First-principles data

At the DFT-PBE level, ordered Si$_{2}$Ge$_{0.5}$Sn$_{0.5}$C (Pm) (+4.5% biaxial strain in the (100) plane) shows a density of electronic states g(E) within roughly 0.2 eV on either side of the Fermi level of 0.231 states/eV per atom. According to DFT-PBE, Mn2CoAuGe2 (P-6m2) (remark: not the ground state) has a density of electronic states g(E) within roughly 0.2 eV on either side of the Fermi level of 0.793 states/eV per atom, a spin polarization P close to the Fermi level of -23.80 % and a maximum local spin moment of 3.058 μ_B. At the DFT-PBEsol level, WTiNb2O8 (Pm) (-0.5% uniaxial strain along [001]) shows a lattice constant a of 4.852 Å, a b-axis lattice constant of 2.869 Å, a unit cell dimension c of 9.642 Å, a crystallographic density D$_{x}$ of 6.751 g cm⁻³, an average distance from each atom to its closest neighbor of 1.979 Å and a minimum distance from W to its nearest neighbors of 1.951 Å. At the PET-OMat-S (machine-learned potential) level, ordered Rb$_{0.5}$K$_{0.5}$CaF$_{3}$ (Fm$\bar{3}$m) (+3% uniaxial strain along [001], other dimensions held) shows an E$_{strain}$ of 4.663 meV atom⁻¹ and a uniaxial stress σ (positive in tension) of 2.596 GPa. At the DFT (LDA) level, the manganese sulfide Mn$_{5}$S$_{8}$ (C2/m) shows a net magnetic moment μ of 0.12 μB per atom. According to DFT (LDA), ordered ScIn$_{0.5}$Ga$_{0.5}$O$_{3}$ (P$\bar{3}$m1) (+2% biaxial strain in the (0001) plane) has an E$_{strain}$ of 11.66 meV atom⁻¹ and a mean biaxial stress (tension positive) of 7.802 GPa. According to DFT-PBE, Ag$_{3}$CuCl$_{2}$Br$_{2}$ (R$\bar{3}$m) (at 4 GPa) has a relative change in volume ΔV/V$_{0}$ of -7.412 %. According to PBE+D3(BJ), VSSe (P3m1) (+0.8% biaxial strain in the (0001) plane) has an ε$_{⊥}$ (normal to the (0001) plane) of -0.628 %. According to DFT-PBE, ordered PtGe$_{0.25}$Si$_{0.75}$ (Pm) (-1% biaxial strain in the (001) plane) has a density of electronic states g(E) within roughly 0.2 eV on either side of the Fermi level of 0.245 states/eV per atom, an E$_{strain}$ of 2.503 meV atom⁻¹ and a mean biaxial stress (tension positive) of -2.484 GPa. At the SCAN level, hcp elemental rhodium (at 4.5 GPa) shows a mean atomic volume of 13.6 Å³/atom. In experiments on Rh (Fm-3m) at ambient pressure, the volume is 13.75 Å³/atom (diffraction). At the rev-vdW-DF2 level, GeZrO$_{3}$ (I4/m) (at 1.5 GPa) shows a lattice constant a of 12.46 Å, a unit cell dimension c of 3.874 Å, a crystallographic density D$_{x}$ of 4.683 g cm⁻³, an average distance from each atom to its closest neighbor of 1.930 Å, a minimum distance from Zr to its nearest neighbors of 1.945 Å and a longest Zr–neighbour distance in the first coordination sphere of 2.051 Å. According to DFT-PBE, the rubidium lanthanum ruthenium oxide RbLaRu$_{2}$O$_{6}$ (P4/mmm) has a density of electronic states g(E) within roughly 0.2 eV on either side of the Fermi level of 0.696 states/eV per atom, a spin polarization P close to the Fermi level of 9.77 % and a maximum local spin moment of 0.277 μ_B. At the DFT (LDA) level, the lithium palladium oxide Li$_{2}$PdO$_{2}$ (Immm) shows a theoretical minimum direct energy gap of 1.609 eV. According to TASK, ordered Na$_{0.5}$Li$_{0.5}$S (P3m1) has a harmonic average of the effective mass of holes over crystal directions of 1.318 m_0. According to DFT-PBEsol, GeSi$_{2}$O$_{6}$ (C222) (at 12 GPa) has a mean atomic volume of 13.2 Å³/atom. According to DFT-r2SCAN, W3PtS5Se3 (P3m1) has a density of electronic states g(E) within roughly 0.4 eV on either side of the Fermi level of 0.217 states/eV per atom.